First-principles data

Formula; Space group; Functional; Atomic volume [Å³/atom]; measured
In4Si; P-1, No. 2; HSE06; 25.2; -
Rb2AgCl7; C2/m; PET-OMAD-S (machine-learned potential); 29.5; -
Au2Ag2SnBi; I4mm, No. 107; SevenNet-0 (machine-learned potential); 22.2; -
Th2N2Se; P-3m1, No. 164; MACE-MPA-0 (machine-learned potential); 20.5; -
Hf5CuZn4; P4/mmm, No. 123; PBEsol; 17.1; -
Ti8Nb; I4/mmm, No. 139; PBEsol; 16.8; -
Ni4Cu; C2/m; EAM (force field); 11.1; -
NaNpCO5; Pmn21, No. 31; PET-OMat-S (machine-learned potential); 15.0; volume = 14.16 Å³/atom (diffraction)
LiCr2IO6; R3, No. 146; MACE-MPA-0 (machine-learned potential); 11.4; -
magnesium cyanamide; R-3m, No. 166; MACE-MPA-0 (machine-learned potential); 11.5; -
BaAlSiF; P4/nmm, No. 129; PET-MAD-S 1.6 (machine-learned potential); 21.8; -
Cd2Si2Sb3As; C2; r²SCAN; 28.7; -